Simulation summary

PBEsol predicts that InZr4C3 in R-3m, #166 has a room-temperature resistivity of 19.9 μΩ·cm.

PBEsol gives GaNiSi in F-43m, #216 a room-temperature resistivity of 7.3 μΩ·cm.

r2SCAN gives ZrZn2Al in P4/mmm a room-temperature resistivity of 12.4 μΩ·cm.

r2SCAN gives CeRhGeN in P4/nmm a room-temperature resistivity of 29.4 μΩ·cm.

r2SCAN predicts that Sr3Ge2C6H3 in R3m, #160 has a room-temperature resistivity of 16.1 μΩ·cm.

PBEsol gives Ni2ThSi2 in I4/mmm, #139 a room-temperature resistivity of 17.2 μΩ·cm.

PBEsol gives IrSrSi3 in I4mm, #107 a room-temperature resistivity of 25.1 μΩ·cm.

r2SCAN gives Th2AsS in P4/mmm, #123 a room-temperature resistivity of 17.5 μΩ·cm.

In the lab, ZrGe (Pnma) shows a resistivity of 61.8 μΩ cm (298 K). PBEsol predicts that zirconium monogermanide in Pnma, #62 has a room-temperature resistivity of 24.0 μΩ·cm.

PBEsol predicts that Ir4Na3Sb4 in I-43m, #217 has a room-temperature resistivity of 51.6 μΩ·cm.

PBEsol gives LuIn2 in Cmmm a room-temperature resistivity of 18.3 μΩ·cm.

r2SCAN predicts that Sc2PCl2 in P-3m1, #164 has a room-temperature resistivity of 27.0 μΩ·cm.

r2SCAN predicts that SnTh2ON in I-4m2, #119 has a room-temperature resistivity of 45.4 μΩ·cm.

PBEsol gives dimolybdenum nitride in P6_3/mmc, #194 a room-temperature resistivity of 27.3 μΩ·cm.

r2SCAN predicts that LuPd2Au in I-4m2 has a room-temperature resistivity of 7.1 μΩ·cm.

r2SCAN predicts that SnKC3Sb in P-3m1, #164 has a room-temperature resistivity of 15.6 μΩ·cm.

PBEsol gives SnSc in I4_1/amd, #141 a room-temperature resistivity of 21.4 μΩ·cm.

Experimentally, HfSiS (P4/nmm) has a resistivity of 33 μΩ cm (PbFCl-type tetragonal, single crystal, in the basal plane, 300 K, electrical transport). PBEsol predicts that HfSiS in P4/nmm has a room-temperature resistivity of 15.8 μΩ·cm.

PBEsol predicts that AuPtTh in I4/mmm, #139 has a room-temperature resistivity of 16.1 μΩ·cm.

Experimentally, ThN (Fm-3m) has a resistivity of 20 μΩ cm (fcc). PBEsol gives NaCl-type thorium mononitride a room-temperature resistivity of 12.2 μΩ·cm.

r2SCAN gives LaCd3 in Fm-3m a room-temperature resistivity of 20.9 μΩ·cm.

r2SCAN gives BePt2 in I4/mmm, #139 a room-temperature resistivity of 4.8 μΩ·cm.

r2SCAN predicts that Al5RhTh3 in P-62m, #189 has a room-temperature resistivity of 39.0 μΩ·cm.

PBEsol predicts that NiPa in Cmcm, #63 has a room-temperature resistivity of 23.2 μΩ·cm.